DFT results

- ordered Ga₀.₇₅Al₀.₁₂₅In₀.₁₂₅As₀.₈₇₅Sb₀.₁₂₅ (Cm), uniaxial strain ∥ [001]: -1%: GFN1-xTB (tight binding) average volume per atom 24 Å³ per atom
- InPd₇ (I4/mmm), at 2.5 gigapascals: GFN1-xTB (tight binding) average volume per atom 16 Å³ per atom
- ordered PbSe₀.₅S₀.₅ (P4/mmm): MACE-MPA-0 (machine-learned potential) average volume per atom 29 Å³ per atom
- PbZrO3 (Amm2), -0.75% uniaxial strain along [001]: CHGNet 0.3.0+D3(BJ) (machine-learned potential) average volume per atom 15 Å³ per atom; vs observed: unstrained PbZrO3 (Amm2): volume = 14.36 Å³/atom (diffraction)
- NbTaTe (P4mm): vdW-DF3-opt1 average volume per atom 21 Å³ per atom
- Sc₃SiS₂ (Immm), -1% isotropic strain within the (001) plane: PET-OMat-S (machine-learned potential) average volume per atom 18 Å³ per atom
- americium(III) chloride (AmCl₃) (P6₃/m): MS-PBEl average volume per atom 26 Å³ per atom; vs observed: volume = 24.86 Å³/atom (diffraction)
- Pd₈Ta (I4/mmm): GFN1-xTB (tight binding) average volume per atom 15 Å³ per atom
- MnCdTe₂ (Cm), -1% isotropic strain within the (001) plane: DFT (r2SCAN) average volume per atom 33 Å³ per atom
- α-ThSi2-type LaSi2 (I41/amd): DFT (PBEsol) average volume per atom 21 Å³ per atom
- 1T-palladium diselenide: PET-OMAD-S (machine-learned potential) average volume per atom 19 Å³ per atom; vs observed: PdSe2 (Pbca): volume = 21.20 Å³/atom (diffraction)
- Ni₂CoIrSc₄ (R-3m): DFT (PBEsol) average volume per atom 15 Å³ per atom
- cubic double perovskite TaBiBa₂O₆: PET-OMat-S (machine-learned potential) average volume per atom 16 Å³ per atom
- Nb₅Te₄ (I4/m), -0.5% isotropic strain within the (001) plane: PET-OMAD-S (machine-learned potential) average volume per atom 21 Å³ per atom; vs observed: unstrained Nb5Te4 (I4/m): volume = 21.63 Å³/atom (diffraction)
- Pd₈Y₃La₃ (R3): hybrid DFT (HSE06) average volume per atom 22 Å³ per atom
- AgLaS (P4/nmm): r²SCAN+D3(BJ) average volume per atom 27 Å³ per atom
- AgCa₂LiCl₆ (R3), +2% isotropic strain within the (0001) plane: DFT (PBEsol) average volume per atom 24 Å³ per atom
- Zr₂SiC (P6₃/mmc), +1% isotropic strain within the (0001) plane: DFT (r2SCAN) average volume per atom 16 Å³ per atom
- In₄Ga₃BN₈ (P3m1): DFT (PBEsol) average volume per atom 13 Å³ per atom
- In₇P₄As₃ (R3m), R3m site ordering, fraction of unlike pairs = 14%: GFN1-xTB (tight binding) average volume per atom 27 Å³ per atom
- Ni₃Pt₄Cu (I4/mmm): DFT (r2SCAN) average volume per atom 13 Å³ per atom
- Au₂Nb₃ (I4/mmm): DFT (PBEsol) average volume per atom 17 Å³ per atom; vs observed: volume = 17.34 Å³/atom (diffraction)
- CaCuAsF (P4/nmm), +0.5% uniaxial strain along [100]: hybrid DFT (HSE06) average volume per atom 17 Å³ per atom
- HfCs₂F₄Cl₂ (C2/m): PET-MAD-S 1.6 (machine-learned potential) average volume per atom 25 Å³ per atom
- Co6VSi4 (P-6m2): DFT (PBEsol) average volume per atom 11 Å³ per atom
- SnZn₂Ni₃ (P-3m1): PET-OMat-S (machine-learned potential) average volume per atom 13 Å³ per atom
- Rb2N2F (C2/m): PET-MAD-S 1.6 (machine-learned potential) average volume per atom 21 Å³ per atom
- MgZr2Pt4Zn (R-3m): DFT (PBEsol) average volume per atom 17 Å³ per atom
- C₈H₁₀N₁₄O₄ (P-1): r²SCAN+D3(BJ) average volume per atom 10 Å³ per atom; vs observed: volume = 9.96 Å³/atom (150 K, diffraction)
- ZrTi2NiSi4 (Pm), -3.6% biaxial strain in the (001) plane: DFT (LDA) average volume per atom 15 Å³ per atom
- silver(III) oxide (Ag₂O₃) (Fdd2), +1% isotropic strain within the (100) plane: DFT (PBEsol) average volume per atom 12 Å³ per atom; vs observed: unstrained Ag2O3 (Fdd2): volume = 12.36 Å³/atom (diffraction)
- ordered AlP₀.₄As₀.₂Sb₀.₄ (Imm2): DFT (r2SCAN) average volume per atom 24 Å³ per atom